Within DFT-HSE06, ordered Ta₁.₅Nb₀.₅W (P4/mmm) is found to have a formation energy of -0.06 eV/atom.

Mg₂Hg₃SeTe₄ (R3m) was studied in DFT-r2SCAN (remark: without LO-TO splitting), where its highest zone-center phonon equals 265 cm-1.

K₂GaBiO₄ (P2/m) was studied in DFT (LDA), where its hole mass (harmonic mean over directions) equals 0.964 m_e.

When Mg2SiO4 (Pnma) is measured, the optical gap is 8.4 eV (optical absorption and reflectivity). Mg2SiO4 (P-3m1) was studied in DFT (LDA), where its theoretical band gap equals 4.91 eV.

Within LDA (VWN), Ta₂NbAsB₂ (Amm2) is found to have a density of states within about 0.2 eV of the Fermi level of 0.769 states/eV per atom.

Within DFT-PBEsol, Al2AsSbO8 (Cmmm) is found to have a static dielectric constant of 11.6.

Within DFT-PBEsol, ZrVAs (Fmmm) is found to have a density of states within about 0.4 eV of the Fermi level of 0.627 states/eV per atom and a highest zone-centre vibration of the computed cell of 311.5 cm⁻¹.

Within r2SCAN+D3(BJ), BiSbAs₂ (R3m) (uniaxial strain ε = +1% along [11̄00]) is found to have a volume of 28.1 Å³/atom.

When LaCoO3 (Pm-3m) is measured, the volume is 11.15 Å³/atom (diffraction). LaCoO3 (R-3c) was studied in r2SCAN+rVV10, where its volume equals 10.9 Å³/atom.

Within DFT-r2SCAN, Fe2P (I4/mcm) (remark: without LO-TO splitting) is found to have a highest zone-center phonon of 430 cm-1.

Within rigid-ion Morse (force field), TiO2(B) (C2/m) (+1% uniaxial strain along [001]) (remark: doubtful: it relaxed to a cell whose proportions differ from the given one's by over 8%) is found to have an energy relative to the unstrained cell of 0.319 meV/atom and a uniaxial stress, positive in tension of 0.702 GPa.

Within DFT-HSE06, Mg₄LaY (F4̄3m) (under biaxial strain of -3% in the (110) plane) is found to have a density of states within about 0.2 eV of the Fermi level of 0.757 states/eV per atom, an energy relative to the unstrained cell of 13.21 meV/atom and a mean in-plane stress, positive in tension of -2.593 GPa.